DFT results

CaNiSi₂ (#63)
functional: r2SCAN
volumetric mass density: 3.86 g/cc
cohesive energy Ec: 4.63 eV atom⁻¹
N(EF): 0.392 per eV per atom

Ca₃Au₂Bi₂ (#65)
functional: r2SCAN
ΔHf: -0.86 eV atom⁻¹

BaSe3 (P-421m)
functional: r2SCAN+rVV10
computed band gap: 1.32 eV
measured: band gap = 1.6 eV (powder, optical absorption edge)

ScMoB4 (Immm)
functional: r2SCAN
electrical resistivity due to phonon scattering at 300 K in the direction of highest conductivity (r²SCAN plus any spin-orbit coupling correction): 12.56 μΩ·cm